orthorhombic Sn (Immm), pressure: 1 GPa by PBE -> density of states within about 0.4 eV of the Fermi energy 0.503 states/eV per atom, isotropic shear modulus μ (Hill approximation) 6.91 GPa, polycrystalline Young's modulus (Hill) 19.86 GPa, ν<sub>VRH</sub> 0.436, polycrystalline longitudinal sound velocity 2.908 km s⁻¹, S-wave velocity of the polycrystalline material 0.980 km s⁻¹; vs observed: Sn (I41/amd) at ambient pressure: shear modulus = 20.8 GPa (polycrystal, rolled), Young's modulus = 44.3 GPa (298 K), longitudinal speed of sound = 3.32 km/s (polycrystal, 295 K), transverse speed of sound = 1594 m/s (293 K); Sn (beta (white tin), I41/amd) at ambient pressure: Poisson's ratio = 0.33
NbW2ReS8 (Pmm2), -2.4% biaxial strain in the (010) plane, other dimensions held by rev-vdW-DF2 -> density of states within about 0.4 eV of the Fermi energy 0.389 states/eV per atom, average of the two in-plane principal stresses (tension taken as positive) -5.495 GPa
tetragonal Y<sub>5</sub>Pd<sub>2</sub>Bi (I4/mcm) by PBE (remark: doubtful: the average over energy may be far from the value at the Fermi level itself, and can even change the other way) -> density of states within about 0.4 eV of the Fermi energy 0.989 states/eV per atom
Ta3NbS10 (P4mm) by PBE -> density of states within about 0.4 eV of the Fermi energy 0.442 states/eV per atom
monoclinic Pt<sub>4</sub>Ni<sub>4</sub>Pd<sub>3</sub>Si<sub>5</sub> (Pm), sheared by +1.5% between the [010] and [001] axes by PBEsol -> density of states within about 0.4 eV of the Fermi energy 0.493 states/eV per atom, strain energy 0.700 meV/atom, shear stress 1.101 GPa
hexagonal HfZrMo<sub>2</sub>N<sub>4</sub> (P-6m2), (0001) plane strained biaxially by +2% by r²SCAN (remark: doubtful: the average over energy may be far from the value at the Fermi level itself, and can even change the other way) -> density of states within about 0.4 eV of the Fermi energy 0.278 states/eV per atom
orthorhombic MoGe<sub>2</sub> (Pnma) by r²SCAN -> density of states within about 0.4 eV of the Fermi energy 0.123 states/eV per atom
trigonal Ru<sub>2</sub>Co<sub>3</sub>AgAl<sub>6</sub> (P-3m1) by PBE -> density of states within about 0.4 eV of the Fermi energy 0.469 states/eV per atom, degree of spin polarisation around E<sub>F</sub> -4.83 %, largest atomic spin magnetic moment 0.558 μB
Co5Rh (Pmm2) by optB88-vdW -> density of states within about 0.4 eV of the Fermi energy 1.148 states/eV per atom, degree of spin polarisation around E<sub>F</sub> -37.63 %, largest atomic spin magnetic moment 1.769 μB
Mo₃ReS₅Se₃ (P3m1), ε_[112̄0] = +2.4%, uniaxial by r2SCAN+D3(BJ) -> density of states within about 0.4 eV of the Fermi energy 0.295 states/eV per atom, strain energy 4.506 meV/atom, tension-positive uniaxial stress 2.959 GPa
Pb2Si4C3Ge3 (P3m1) by r2SCAN+rVV10 -> density of states within about 0.4 eV of the Fermi energy 0.187 states/eV per atom
orthorhombic W<sub>4</sub>PtSi<sub>7</sub> (Amm2), pressure: 4 GPa by vdW-DF-cx -> density of states within about 0.4 eV of the Fermi energy 0.423 states/eV per atom
trigonal VPtS<sub>2</sub>Se<sub>2</sub> (P-3m1) by PBE+D3(BJ) -> density of states within about 0.4 eV of the Fermi energy 0.470 states/eV per atom, degree of spin polarisation around E<sub>F</sub> 65.41 %, largest atomic spin magnetic moment 1.276 μB
tetragonal Mn<sub>5</sub>CdSe (P4/mmm), (001) plane strained biaxially by -0.8% by PBEsol -> density of states within about 0.4 eV of the Fermi energy 0.813 states/eV per atom, largest atomic spin magnetic moment 3.136 μB, strain energy 1.161 meV/atom, average of the two in-plane principal stresses (tension taken as positive) -1.504 GPa
trigonal Ga<sub>3</sub>Al<sub>3</sub>N<sub>3</sub>As<sub>2</sub>P (P31m), (0001) plane strained biaxially by -2.4% by WC -> density of states within about 0.4 eV of the Fermi energy 0.140 states/eV per atom
Nb3W3C5 (Cm), +1.6% uniaxial strain along [100] by PBE -> density of states within about 0.4 eV of the Fermi energy 0.414 states/eV per atom, strain energy 2.939 meV/atom, tension-positive uniaxial stress 5.317 GPa
NbSi5C3Ge3 (P3m1) by PBE -> density of states within about 0.4 eV of the Fermi energy 0.296 states/eV per atom
trigonal VMoSSeTe<sub>2</sub> (P3m1), pressure: 1.5 GPa by WC -> density of states within about 0.4 eV of the Fermi energy 0.373 states/eV per atom, degree of spin polarisation around E<sub>F</sub> -21.65 %, largest atomic spin magnetic moment 0.637 μB
tetragonal Ba<sub>3</sub>V<sub>2</sub>O<sub>7</sub> (I4/mmm) by PBE (remark: doubtful) -> density of states within about 0.4 eV of the Fermi energy 0.339 states/eV per atom, degree of spin polarisation around E<sub>F</sub> 72.78 %
orthorhombic W<sub>2</sub>MoVS<sub>8</sub> (Pmm2), [001] axis strained uniaxially by +1% by GFN1-xTB (tight binding) -> density of states within about 0.4 eV of the Fermi energy 0.436 states/eV per atom, strain energy 0.802 meV/atom, tension-positive uniaxial stress 1.477 GPa
HfZrCN (Cm), +1.6% uniaxial strain along [100], other dimensions held by vdW-DF-cx -> density of states within about 0.4 eV of the Fermi energy 0.233 states/eV per atom
tetragonal Sr<sub>2</sub>TiIrO<sub>6</sub> (P4/mcc) by PBE+U (remark: doubtful: the average over energy may be far from the value at the Fermi level itself, and can even change the other way) -> density of states within about 0.4 eV of the Fermi energy 0.313 states/eV per atom
hexagonal La<sub>5</sub>In<sub>3</sub> (P6<sub>3</sub>/mcm) by PBE -> density of states within about 0.4 eV of the Fermi energy 1.528 states/eV per atom
hexagonal ordered Ta<sub>0.5</sub>Nb<sub>0.5</sub>N (P-6), [0001] axis strained uniaxially by +2% by PBEsol -> density of states within about 0.4 eV of the Fermi energy 0.134 states/eV per atom, strain energy 7.545 meV/atom, tension-positive uniaxial stress 10.76 GPa
trigonal Pt<sub>2</sub>V<sub>2</sub>S<sub>7</sub>Te (P3m1) by LDA -> density of states within about 0.4 eV of the Fermi energy 0.653 states/eV per atom, degree of spin polarisation around E<sub>F</sub> -5.38 %, largest atomic spin magnetic moment 0.337 μB
monoclinic ordered Zr<sub>0.5</sub>Ti<sub>0.5</sub>N (P2/m), [001] axis strained uniaxially by +2.4% by PBEsol -> density of states within about 0.4 eV of the Fermi energy 0.378 states/eV per atom, strain energy 6.942 meV/atom, tension-positive uniaxial stress 8.914 GPa
Ta3Ir2Co6Al (Cm), at 3 GPa by PBEsol -> density of states within about 0.4 eV of the Fermi energy 1.104 states/eV per atom
orthorhombic Ta<sub>2</sub>VMoS<sub>8</sub> (Pmm2) by LDA -> density of states within about 0.4 eV of the Fermi energy 0.539 states/eV per atom
La7Pd3 (P63mc) by r²SCAN -> density of states within about 0.4 eV of the Fermi energy 1.107 states/eV per atom
monoclinic Th<sub>2</sub>MnN<sub>3</sub> (C2/m) by PBEsol -> density of states within about 0.4 eV of the Fermi energy 0.412 states/eV per atom, largest atomic spin magnetic moment 1.669 μB
Zr6TiN7 (R-3m), +1% biaxial strain in the (0001) plane by LDA -> density of states within about 0.4 eV of the Fermi energy 0.339 states/eV per atom, strain energy 3.232 meV/atom, average of the two in-plane principal stresses (tension taken as positive) 4.608 GPa
WSnS4 (Imma), +0.5% uniaxial strain along [010] by PBEsol -> density of states within about 0.4 eV of the Fermi energy 0.390 states/eV per atom, strain energy 0.080 meV/atom, tension-positive uniaxial stress 0.171 GPa